Computed values

| Formula | Space group | Case | Functional | Calculated minimum direct energy gap [eV] | expt. |
|---|---|---|---|---|---|
| (010)-oriented Sr2LuNbO6 double perovskite surface | - | 5.8 Å thick layer | r2SCAN+D3(BJ) | 3.542 | - |
| (110)-oriented Li2CaI4 surface | C2/m | 13.0 Å thick layer | HSE12s | 4.952 | - |
| Cd6SSe5 | P31m | (10-10) surface, 19.2 Å film | HSE06 hybrid DFT | 1.992 | - |
| MgSnSi2O6 | R3 | two-dimensional (2D) nanosheet, 1 monolayer | r2SCAN+rVV10 | 4.405 | - |
| Ba2MgBi2 | Cmc21 | (110) surface, 14.4 Å film | r2SCAN meta-GGA | 0.849 | - |
| (100)-oriented Ga2STe2 surface | Imm2 | 8.2 Å thick layer | HSE06 hybrid DFT | 2.396 | - |
| Ca6S5 | C2/m | - | HSE06 hybrid DFT | 1.024 | - |
| (001)-oriented K2Pd3Te4 surface | Fmmm | 20.2 Å thick layer | HSEsol | 1.178 | - |
| (100)-oriented MgZnO2 surface | P-4m2 | 8.1 Å thick layer | HSE06 hybrid DFT | 3.594 | MgZnO2 (alloy, P63mc): band gap = 4.5 eV (film) |
| (110)-oriented δ-lithium metaaluminate surface | - | 6.9 Å thick layer | HSE06 hybrid DFT | 5.045 | - |
| CoTeI | C2/m | two-dimensional (2D) nanosheet, 1 monolayer | HSEsol | 1.777 | - |
| (100)-oriented BaMgO2 surface | P4/nmm | 9.8 Å thick layer | HSE06 hybrid DFT | 3.889 | - |